{"formula": "BiFeO3", "sg": "R3m", "xc": "r²SCAN", "largest spin moment on one atom [μB]": 4.151, "experimental value": "BiFeO3 (rhombohedrally distorted perovskite, R3c): ordered moment 4.11 μB (single crystal, for Fe)"}
{"formula": "Co7ZnO8", "sg": "Cm", "xc": "PBE+U", "largest spin moment on one atom [μB]": 2.650}
{"formula": "CoZn5O6", "sg": "P3m1", "case": "(0001) biaxial strain, ε = -1%", "xc": "GGA-PBEsol", "largest spin moment on one atom [μB]": 2.510, "energy relative to the unstrained cell [meV/atom]": 1.682, "mean in-plane stress, positive in tension [GPa]": -2.142}
{"formula": "Lu6Co2In", "sg": "Immm", "xc": "GGA-PBE", "largest spin moment on one atom [μB]": 0.000}
{"formula": "GdPd2C2", "sg": "Fddd", "xc": "PBE+U", "largest spin moment on one atom [μB]": 6.910}
{"formula": "CsTiCl3", "sg": "P63/mmc", "case": "-1.5% biaxial strain in the (0001) plane", "xc": "RPBE", "remark": "doubtful", "largest spin moment on one atom [μB]": 0.830}
{"formula": "La2FeAlO6", "sg": "Fm-3m", "xc": "DFT-LDA", "largest spin moment on one atom [μB]": 0.861}
{"formula": "α-LiFePO4", "xc": "r²SCAN", "largest spin moment on one atom [μB]": 3.650, "experimental value": "ordered moment 3.93 μB (olivine, single crystal, for Fe, 10 K, single-crystal neutron diffraction)"}
{"formula": "Mn2FeVO6", "sg": "P-1", "xc": "PBE+U", "largest spin moment on one atom [μB]": 4.580}
{"formula": "Co4N", "sg": "Pm-3m", "case": "on the lattice of Mn4N", "xc": "HSEsol", "largest spin moment on one atom [μB]": 1.966, "experimental value": "Co4N (Pm-3m): ordered moment 1.43 μB (film, for Co, 300 K, XMCD)"}
{"formula": "La2ScTiO6", "sg": "P4/mmm", "case": "2 GPa", "xc": "RPBE", "remark": "doubtful", "largest spin moment on one atom [μB]": 0.315}
{"formula": "MnCdTe2", "sg": "R3m", "case": "at the lattice parameters of MnHgTe2", "xc": "GGA-PBE", "largest spin moment on one atom [μB]": 4.164}
{"formula": "NaMnAs", "sg": "P4/nmm", "case": "under biaxial strain of +2.4% in the (110) plane, other dimensions fixed", "xc": "GGA-PBEsol", "largest spin moment on one atom [μB]": 3.401, "energy relative to the unstrained cell [meV/atom]": 6.012, "mean in-plane stress, positive in tension [GPa]": 2.065, "experimental value": "unstrained NaMnAs (tetragonal Cu2Sb-type, P4/nmm): ordered moment 4 μB (powder, for Mn, neutron diffraction)"}
{"formula": "Ni4PbO8", "sg": "R-3m", "xc": "PBE+U", "largest spin moment on one atom [μB]": 1.590}
{"formula": "Gd3Rh5B2", "sg": "P4/mbm", "xc": "PBE+U", "largest spin moment on one atom [μB]": 6.920}
{"formula": "FeOCl", "sg": "P2/c", "case": "-1.5% uniaxial strain along [100], other dimensions held", "xc": "LDA+U", "largest spin moment on one atom [μB]": 4.005}
{"formula": "Nb3Ni3C", "sg": "Fd-3m", "xc": "GGA-PBE", "largest spin moment on one atom [μB]": 0.000}
{"formula": "MgCoF4", "sg": "Cmmm", "xc": "vdW-DF-cx", "largest spin moment on one atom [μB]": 2.671}
{"formula": "MnS", "sg": "R-3m", "xc": "GGA-PBE", "largest spin moment on one atom [μB]": 4.458, "experimental value": "MnS (α, Fm-3m): ordered moment 5 μB (for Mn, 4.2 K)"}
{"formula": "Na2Fe2B2O7", "sg": "P-31c", "xc": "r²SCAN", "largest spin moment on one atom [μB]": 3.980}
{"formula": "Gd2Mo4Si5", "sg": "Ibam", "xc": "PBE+U", "largest spin moment on one atom [μB]": 6.910}
{"formula": "SrGd2Ag8Ga3", "sg": "C2/m", "xc": "PBE+U", "largest spin moment on one atom [μB]": 6.950}
{"formula": "CoTlFeO4", "sg": "Pnma", "xc": "PBE+U", "largest spin moment on one atom [μB]": 4.280}
{"formula": "TlMnNiF6", "sg": "Imma", "xc": "r²SCAN", "largest spin moment on one atom [μB]": 3.780}